Calculated properties

Ca2GdAs2 (space group R-3m) was studied in r²SCAN, where its largest atomic magnetic moment equals 7.03 Bohr magnetons, its Js equals 0.00 T, its absolute DOS spin polarization at EF equals 0.0 % and its energy of the lowest non-ferromagnetic order relative to the ferromagnetic state equals -27 meV per magnetic atom.

HeFe2F6 (space group Fm-3m) was studied in r2SCAN+U, where its density equals 3.32 g/cc and its signed distance to the hull of all other phases (positive above) equals 12 meV/atom.

Within r²SCAN, SrRuSiO5 (space group C2/c) is found to have a calculated direct band gap of 0.42 eV.

Within r2SCAN+U, NaCuNiF6 (space group P42/m) is found to have a largest atomic magnetic moment of 1.62 Bohr magnetons, a Js of 0.00 T and an energy of the lowest non-ferromagnetic order relative to the ferromagnetic state of -152.7 meV per magnetic atom.

Within r²SCAN, NiAs-type TiS is found to have a mean atomic volume of 15 Å³ per atom. Measurements on TiS (P63/mmc) find a volume of 15.18 Å³/atom (diffraction).

Within HSE06, ilmenite-type CuVO3 (space group No. 148) is found to have a calculated band gap of 1.4 eV.

Within PBE, Eu2AuAs (space group No. 225) is found to have a formation energy of -1.0 eV/atom.

W4Co2Ni3Be3 (space group Amm2) was studied in r²SCAN, where its bulk elastic modulus equals 258 GPa.

KPd2F5 (space group No. 74) was studied in r²SCAN, where its largest atomic magnetic moment equals 1.36 Bohr magnetons, its Js equals 0.00 T and its energy of the lowest non-ferromagnetic order relative to the ferromagnetic state equals -7 meV per magnetic atom.

MgNiSi (space group No. 91) (spin polarization neglected) was studied in r²SCAN, where its mean atomic volume equals 13 Å³ per atom.

Within r2SCAN+rVV10, SrCaLaI7 (space group No. 12) is found to have a formation energy of -1.8 eV/atom.

Within r²SCAN, MnVF6 (space group R-3) is found to have a largest atomic magnetic moment of 4.04 Bohr magnetons, a Js of 0.68 T and an energy of the lowest non-ferromagnetic order relative to the ferromagnetic state of 3 meV per magnetic atom.

Within r2SCAN+rVV10, K3AgO (space group No. 221) is found to have a calculated band gap of 0.7 eV.

Within HSE06, Pd(OH)2 (space group No. 164) is found to have a calculated band gap of 2.7 eV.

Within PBE, HoCrB4 (space group No. 65) is found to have a density of 7.44 g/cc, a signed distance to the hull of all other phases (positive above) of 6 meV/atom and a DOS(EF) of 0.05 per eV per atom.

Within PBE, rock-salt SiTe is found to have a density of 5.29 g/cc, a signed distance to the hull of all other phases (positive above) of 260 meV/atom, a cohesive energy of the solid of 3.27 eV/atom and a DOS(EF) of 0.147 per eV per atom.

Within r²SCAN, Rb2NaAsF6 (space group No. 225) is found to have a density of 3.96 g/cc and a cohesive energy of the solid of 3.76 eV/atom.

tetragonal TlS (space group No. 140) was studied in HSEsol, where its mean atomic volume equals 25 Å³ per atom. Measurements on it find a volume of 25.76 Å³/atom (diffraction).

Within r2SCAN+U, inverse spinel Mn2FeO4 (space group No. 74) is found to have a total magnetic moment per atom of 0.0 Bohr magnetons per atom. As measured, Mn2FeO4 (spinel) has a saturation moment per atom of 0.221 μB.

AlHF2 (space group No. 46) was studied in HSE06, where its calculated band gap equals 6.7 eV.

Within r²SCAN, LiY2CuGe2 (space group P-6m2) is found to have a mean atomic volume of 19 Å³ per atom.

WMnB2 (space group No. 119) was studied in r²SCAN, where its density equals 11.48 g/cc, its signed distance to the hull of all other phases (positive above) equals 9 meV/atom, its cohesive energy of the solid equals 6.32 eV/atom and its DOS(EF) equals 0.34 per eV per atom.

Within PBE0, PbFCl-type BaBrF is found to have an Eg^PBE0 of 6.82 eV. Experiment gives it an optical gap of 7.6 eV (excitation spectrum threshold).

Within r²SCAN, Pd3Sn7Sb2 (space group No. 156) (spin polarization neglected) is found to have a mean atomic volume of 25 Å³ per atom.